DFT results

Pd1 S4 V2 (C2/m); r2SCAN meta-GGA; maximum local magnetic moment: 1.41 μB; magnetization: 0.00 T; absolute value of the spin polarization at E_F: 0.00 %; energy advantage of parallel spin alignment over the best alternative arrangement: -28 meV per magnetic atom
In2 S2 Te1 (I41md); r2SCAN+rVV10; theoretical smallest direct gap: 2.03 eV
Cr2 Mg1 Te5 Zr1 (C2/m); r2SCAN+rVV10 (remark: the magnetic order is undecided); maximum local magnetic moment: 3.73 μB; magnetization: 0.39 T; absolute value of the spin polarization at E_F: 79 %; energy advantage of parallel spin alignment over the best alternative arrangement: 1 meV per magnetic atom
As3 Ga1 Ni3 (P3m1); r2SCAN+rVV10; magnetization M: 0.00 Bohr magnetons per atom
Te4 Ti1 Zn2 (P2); r2SCAN+rVV10; E_f: -0.60 eV atom⁻¹
O7 Pt2 Ru3 (Cmc21); r2SCAN meta-GGA; magnetization M: 0.00 Bohr magnetons per atom
Mg2HfO4 (P4122), no spin; r2SCAN meta-GGA; volumetric mass density: 5.91 g cm⁻³; cohesive energy of the solid: 6.30 eV atom⁻¹
Ba1 Hf1 Te2 (R-3); r2SCAN meta-GGA; maximum local magnetic moment: 0.28 μB; magnetization: 0.03 T; energy advantage of parallel spin alignment over the best alternative arrangement: 6 meV per magnetic atom
Ca1 Sn2 Zn1 (P3m1); r2SCAN meta-GGA; E_f: -0.43 eV atom⁻¹
Se1 Te1 (P1); r2SCAN+rVV10; atomic volume: 30.2 A^3/atom
Ho1 Mn1 P1 S1 (Pnma); r2SCAN+rVV10 (remark: 4f moments left out); magnetization M: 0.00 Bohr magnetons per atom
Ag3 La1 Sb2 (Pmma); r2SCAN+rVV10; magnetization M: 0.00 Bohr magnetons per atom
Ba1 O5 Ru1 Sn1 (P-1); r2SCAN meta-GGA; volumetric mass density: 6.51 g cm⁻³; energy relative to competing phases: 48 meV per atom; cohesive energy of the solid: 5.16 eV atom⁻¹
Ca3ScTiO6 (R-3c); r2SCAN meta-GGA; E_f: -3.33 eV atom⁻¹
Al1 Mn4 Ti3 (Im-3m); r2SCAN meta-GGA; E_f: -0.21 eV atom⁻¹
(120)-oriented As1 Co1 Ga1 Ni1 surface (Pmn21); r2SCAN meta-GGA; surface energy γ: 1.51 J/m2
Ga2 Ir2 Th3 (Immm); r2SCANh; volumetric mass density: 12.51 g cm⁻³; energy relative to competing phases: 71 meV per atom
Ag1 Ga1 Nb2 S5 (Pmn21); r2SCAN+rVV10; E_f: -1.00 eV atom⁻¹
Co1 Ge1 Mn1 (P63mc); r2SCAN meta-GGA (remark: the magnetic order is undecided); magnetization M: 1.46 Bohr magnetons per atom; vs expt.: Co1 Ge1 Mn1 (Pnma): net moment 1.38 μB/atom
cobalt(II) bromide (CoBr2) (Pnnm); r2SCAN+rVV10; maximum local magnetic moment: 2.53 μB; magnetization: 0.00 T; energy advantage of parallel spin alignment over the best alternative arrangement: -60 meV per magnetic atom; vs expt.: CoBr2 (hexagonal, P-3m1): ordered moment 2.8 μB (for Co, neutron diffraction)
TcRu3 (P63/mmc), (10-12) surface; r2SCAN meta-GGA; surface energy γ: 3.23 J/m2
Bi2 O7 Te2 (C2/m); r2SCAN meta-GGA; E_f: -1.18 eV atom⁻¹
Bi2 Mn1 S6 Sn1 (C2/m); r2SCAN+rVV10; volumetric mass density: 5.60 g cm⁻³; energy relative to competing phases: 12 meV per atom; cohesive energy of the solid: 3.64 eV atom⁻¹
Y3RuSb4 (P-3m1); r2SCAN+rVV10 (remark: the magnetic order is undecided); magnetization M: 0.01 Bohr magnetons per atom